Computed values

| compound | space group | system | observed | method | remark | ω_max(Γ) [cm-1] |
|---|---|---|---|---|---|---|
| zirconium disulphide | R-3m, no. 166 | -0.5% biaxial strain parallel to (0001) | unstrained ZrS2 (P-3m1): highest zone-centre phonon 335 cm⁻¹ (Raman at room temperature) | rVV10 | without LO-TO splitting | 335 |
| TaBa2O4 | I4/mmm, no. 139 | under an applied pressure of 6 GPa | - | DFT (PBEsol) | without LO-TO splitting | 610 |
| Zn2Ba3P4 | C2/m, no. 12 | - | - | MACE-MPA-0 (machine-learned potential) | without LO-TO splitting | 388 |
| V6B3C | Amm2, no. 38 | - | - | MACE-MPA-0 (machine-learned potential) | without LO-TO splitting | 652 |
| ordered NiTe0.25S0.75 | Pm, no. 6 | uniaxially strained by +0.75% along [100] | - | rVV10 | without LO-TO splitting | 334 |
| LuY5N6 | C2/m, no. 12 | - | - | r2SCAN meta-GGA | without LO-TO splitting | 575 |
| CaHOF | R3m, no. 160 | +1.6% biaxial strain parallel to (0001) | - | DFT (PBEsol) | without LO-TO splitting | 3436 |
| AlGaPSb | Pmm2, no. 25 | +3% biaxial strain parallel to (010) | - | DFT (PBEsol) | doubtful: it relaxed to a cell whose proportions differ from the given one's by over 8%; without LO-TO splitting | 382 |